| Formula | Space group | Case | Theory | Atomic volume [Å3/atom] | lab value |
|---|---|---|---|---|---|
| CsCl-type YCu | - | - | GGA-PBEsol | 20 | - |
| AlB2-type TiB2 | - | - | PET-OMAD-S (machine-learned potential) | 8 | volume = 8.59 Å³/atom (diffraction) |
| GeSi2O6 | C222 | -1.5% uniaxial strain along [001] | rigid-ion Morse (force field) | 15 | - |
| NbTiS4 | P-6m2 | - | rVV10 | 20 | - |
| BaCaHf2O6 | Pmm2 | at 6 GPa | PET-OMat-S+D3(BJ) (machine-learned potential) | 14 | - |
| CoNi4Al7 | P2/m | at 4 GPa | PET-MAD-S 1.6 (machine-learned potential) | 14 | - |
| cubic ZnTe | - | +1% biaxial strain in the (110) plane | WC | 29 | unstrained ZnTe (F-43m): volume = 28.22 Å³/atom (diffraction) |
| Cu2AlSb | Pmn21 | +1.5% uniaxial strain along [001] | PET-OMat-S (machine-learned potential) | 17 | - |
| ordered Sn0.5Si1.5Ge3Pb | P31m | -0.8% biaxial strain in the (0001) plane | PET-OMat-S (machine-learned potential) | 26 | - |
| CdLu2S4 thiospinel | - | - | GGA-PBEsol | 23 | volume = 23.41 Å³/atom (diffraction) |
| Ge3N2P2 | Pm | - | GGA-PBE | 16 | - |
| TaNbCN | R3m | - | PET-OMat-S (machine-learned potential) | 11 | - |